Computed values

PBEsol predicts that Ag2CdSiSeTe3 in P1 (P1 order with 42% unlike pairs) has an E − E(Cm order, 50% unlike pairs) of 2.383 meV per atom. PBEsol predicts that B5Al3PSb7 in #25 has a DOS within ~0.4 eV of EF of 0.106 states/eV per atom. PBEsol gives CsVCl6 in #216 a cell volume per atom of 31.7 Å3/atom. r²SCAN gives SrPdAuAsSb in P4/nmm a density of 8.514 g/cm3, an average nearest-neighbour interatomic distance of 2.821 Å, an a-axis length of 4.677 Å, a lattice constant c of 10.48 Å and an average Au-site bond length (5 nearest neighbors) of 2.652 Å. HSE06 gives antiperovskite Sr3SnO an E_f of -1.58 eV atom⁻¹. PBEsol predicts that ordered Sn0.5Ge0.5O2 in #65 has an electron effective mass m* of 0.19 mₑ. r²SCAN predicts that Sr3Fe2O4F2 in #139 has an E_f of -2.68 eV atom⁻¹. MS2 predicts that Ba2Au4CuGe3 in P-4m2 (remark: doubtful: it includes the strain energy of another functional's geometry) has an E_f of -0.48 eV atom⁻¹. PBEsol predicts that PbSi7C2 in #8 has an E_f of 0.35 eV atom⁻¹. LAK predicts that TaP in I41md (+1.6% uniaxial strain along [110], other dimensions held) has a theoretical Eg of 0.00 eV. Experimentally, unstrained TaP (I41md) has a band gap of 0 eV (metallic, no gap). HSE06@PBE predicts that Cs2AgBiBr6 in #225 (biaxially strained by -1.2% in the (001) plane) has a theoretical Eg of 1.96 eV. In the lab, unstrained Cs2AgBiBr6 (elpasolite (double perovskite), Fm-3m) shows a band gap of 2.19 eV (powder, indirect). r²SCAN gives V3Mo3Ge2 in #25 a cell volume per atom of 14.2 Å3/atom.